DFT results

According to AMSET (on r2SCAN's bands), orthorhombic Bi2Se3 (space group Pnma) has an electron mobility in the photodiode of 30.0 cm²/Vs and a mobility μp of holes in the photodiode material of 10.3 cm²/Vs. According to DFT (r2SCAN), YHf3N4 (space group R-3m) has a modulus of elasticity in shear of 162 GPa and a Young's modulus of 401 GPa. According to hybrid DFT (HSE06), monoclinic OsSbSe (space group P21/c, No. 14) has a calculated band-gap energy of 1.81 eV. According to DFT (r2SCAN), orthorhombic NSc3Si (space group Cmcm, No. 63) (remark: the magnetic order is undecided) has a magnetization M of 0.08 Bohr magnetons per atom. According to DFT (r2SCAN), the (101) surface of SrCa4O5 (space group C2/m) has a surface energy per unit area of 0.73 J/m^2. At the r2SCANh level, orthorhombic CdGaSSb (space group Pca21, No. 29) shows a calculated band-gap energy of 1.46 eV. At the r2SCAN, Reuss's bound at 300 K level, SrSiO3 (space group Pm-3m) shows a Reuss bulk modulus KR at 300 K (r2SCAN) of 216.4 GPa. Measurements on it find a bulk modulus of 211 GPa (diamond-anvil cell P-V data). At the r2SCAN+rVV10 level, the (001) surface of tetragonal Ag2KS4Sb (space group I-42m, No. 121) shows a VBM depth below vacuum of 5.40 eV.